First-principles data

We ran MACE-MPA-0 (machine-learned potential) on L12 Fe3Ge (ε_biax = +3% in the (001) plane) and found that its volume is 12 Å³/atom. In experiments on unstrained Fe3Ge (P63/mmc), the volume is 12.21 Å³/atom (diffraction).

We ran r²SCAN on rhombohedral intermetallic Fe3Sn2 (space group R-3m) (ε_biax = +1.5% in the (0001) plane) and found that its magnetic moment is 1.4 μB/atom. Experiment gives unstrained Fe3Sn2 (R-3m) a net moment of 1.18 μB/atom (roughly, at 5 K).